Co2 Ni1 Rh1 (space group P4/mmm, no. 123) by GGA-PBEsol => magnetic moment per atom 1.17 μ_B/atom
KScTi2O6 (space group Amm2) by GGA-PBE => volume 12.3 Å3/atom
Ba3 F2 O5 Y2 (space group I4/mmm, no. 139), at the lattice parameters of Ba3In2O5F2 by PBE0 => theoretical Eg 5.47 eV
Al1 N5 Sc4 (space group I4/mmm, no. 139) by GGA-PBEsol => volume 10.7 Å3/atom
Hf3NbTi2C6 (space group C2/m) by GGA-PBE => shortest Ti–neighbor distance in the first coordination shell 2.205 Å, distance from Ti to its farthest first-shell neighbor 2.241 Å
GeBi2Sb2S7 (space group P-3m1) by LDA => CBM effective mass 0.21 m_0
Mg1 O4 Zn3 (space group P3m1, no. 156), -1.6% isotropic strain within the (0001) plane by HSE06@PBE => theoretical Eg 2.99 eV; vs lab value: Mg0.25Zn0.75O (alloy, wurtzite, P63mc): band gap = 3.8 eV (film, 300 K, optical absorption)
orthorhombic Cu3AsS4, +1.6% isotropic strain within the (001) plane by PET-MAD-S 1.6 (machine-learned potential) => strain-induced change in total energy 4.676 meV/atom, mean biaxial stress (tension positive) 2.478 GPa
CrSBr (chromium thiobromide) (space group Pmmn, no. 59), (010)-layered antiferromagnetic order by r²SCAN => magnetic moment per atom 0.00 μ_B/atom; vs lab value: CrSBr (orthorhombic layered van der Waals, Pmmn): saturation moment per atom = 0.9167 μB (single crystal, in a saturating field, magnetization)
O6 Si2 Sn1 (space group C222, no. 21), +1.5% isotropic strain within the (100) plane by GGA-PBE => a 5.171 Å, b-axis length 9.766 Å, length of lattice vector c 6.001 Å, density 2.968 g/cm³, average distance from each atom to its closest neighbor 1.664 Å, shortest O–neighbor distance in the first coordination shell 1.624 Å
Ni1 P1 V1 (space group F-43m, no. 216), +3.6% shear deformation between [001] and [110] by LDA => magnetic moment per atom 0.58 μ_B/atom
Ge9 Si1 (space group I-4m2, no. 119), (001) plane strained biaxially by +2.4%, remaining dimensions unchanged by r²SCAN => average distance from each atom to its closest neighbor 2.481 Å, shortest Si–neighbor distance in the first coordination shell 2.457 Å, distance from Si to its farthest first-shell neighbor 2.457 Å
wurtzite ZnO (space group P63mc), -2% uniaxial strain along [1-100] by r2SCAN+D3(BJ)-ATM => theoretical Eg 1.21 eV; vs lab value: unstrained ZnO (adamantine, P63mc): band gap = 3.3 eV (300 K)
zinc-blende aluminium arsenide, -1% isotropic strain within the (001) plane by CHGNet 0.3.0 (machine-learned potential) => strain-induced change in total energy 0.299 meV/atom, mean biaxial stress (tension positive) -0.210 GPa
MoSe2, sheet, +3% biaxial strain in its plane by GFN1-xTB (tight binding) => minimum optical phonon frequency ω_min at the Γ point (imaginary modes negative) 133.4 1/cm
Hf3 Se8 Sn1 (space group P-4, no. 81) by PET-MAD-S 1.6 (machine-learned potential) => bulk elastic modulus 11 GPa
ZnGeO2 (space group P4mm) by rev-vdW-DF2 => density 4.692 g/cm³, average distance from each atom to its closest neighbor 2.022 Å, a 3.789 Å, length of lattice vector c 4.191 Å, average Zn-site bond length (4 nearest neighbors) 1.991 Å
C1 Mo1 N1 Ti2 W1 (space group Imm2, no. 44), +1% isotropic strain within the (001) plane by GGA-PBE => a 4.238 Å, b-axis length 4.320 Å, length of lattice vector c 8.386 Å, density 8.687 g/cm³, average distance from each atom to its closest neighbor 2.036 Å, shortest C–neighbor distance in the first coordination shell 2.053 Å
Al2 As1 Sb1 (space group R3m, no. 160), +4.5% shear deformation between [1-100] and [0001] by PW91 => theoretical Eg 0.49 eV
ZrTaAlC (space group P3m1) by GGA-PBE => density of states N(E) averaged over approximately EF ± 0.4 eV 0.361 states/eV per atom
Ge2 Se1 Te1 (space group Pmc2_1, no. 26) by GW (G0W0 from PBE) => theoretical Eg 0.56 eV
hexagonal La2O2S (space group P-3m1), +2.4% biaxial strain in the (11-20) plane, other dimensions held by GGA-PBEsol => strain-induced change in total energy 15.29 meV/atom, mean biaxial stress (tension positive) 5.229 GPa
Au3CuSn4 (space group P2/m) by PW91 => density of states N(E) averaged over approximately EF ± 0.2 eV 0.337 states/eV per atom
Mg1 Zr3 (space group Pm-3m, no. 221) by EAM (force field) => volume 22.5 Å3/atom